First-principles data

Within DFT (PBEsol), a nanosheet of Bi$_{2}$S$_{3}$ (-2% in-plane biaxial strain) is found to have an ionization energy of 5.77 eV.
BaPd5 in P6/mmm was studied in DFT (PBEsol), where its elastic constant C33 equals 227.3 GPa, its elastic constant C44 equals 59.71 GPa, its Poisson's ratio (Hill average) equals 0.322, its longitudinal speed of sound in a polycrystal equals 4.360 km/s, its transverse speed of sound in a polycrystal equals 2.235 km/s and its elastic Debye temperature equals 280.8 K.
Within HSE06@PBE, rhombohedral AlLaO$_{3}$ in R$\bar{3}$c ((11$\bar{2}$0) in-plane biaxial strain of +3%) is found to have a calculated smallest direct gap of 5.145 eV. When unstrained AlLaO3 (perovskite, R-3c) is measured, the band gap is 5.6 eV.
In3AlAs4 in Pm was studied in LAK, where its hole mass (harmonic mean over directions) equals 0.141 m_e.
Within DFT (LDA), Cd$_{2}$HgS$_{2}$Se in P3m1 (remark: without LO-TO splitting) is found to have a top optical phonon of 294 cm-1.
Within SevenNet-l3i5 (machine-learned potential), ordered Sn$_{0.25}$Ge$_{0.625}$Si$_{0.125}$ in P3m1 ((0001) in-plane biaxial strain of -0.8%) is found to have a volume of 26.0 Å³/atom.
BeBrI in Ima2 was studied in GW (G0W0 from PBEsol), where its calculated smallest direct gap equals 6.415 eV.
Within DFT (r2SCAN), AsGa$_{4}$P$_{2}$Sb in Cm is found to have a calculated smallest direct gap of 0.648 eV.
Within DFT (PBEsol), ordered Si$_{0.5}$Sn$_{0.5}$ in P6$_{3}$/mmc (remark: doubtful: it includes the strain energy of another functional's geometry) is found to have an energy relative to the Cm structure of 73.25 meV/atom.
Within DFT (PBE), BaSbBr in Fmmm is found to have a density of states within about 0.2 eV of the Fermi level of 0.650 states/eV per atom.
CrS2 in Fd-3m (spins ferromagnetic) was studied in DFT (PBEsol), where its volume equals 16.8 Å³/atom.
C54 Si$_{2}$Ti in Fddd (-2.4% uniaxial strain parallel to [010]) was studied in PET-MAD-S 1.6 (machine-learned potential), where its volume equals 13.6 Å³/atom. As measured, unstrained Si2Ti (Fddd) has a volume of 14.14 Å³/atom (diffraction).